Formula & Case & Theory & Mean atomic volume [Å^3/atom] & experimental value \\
\hline
L21 InCu$_{2}$Sc & (001) in-plane biaxial strain of +2% & HSE12s & 16.8 & unstrained InCu2Sc (Fm-3m): volume = 16.09 Å³/atom (diffraction) \\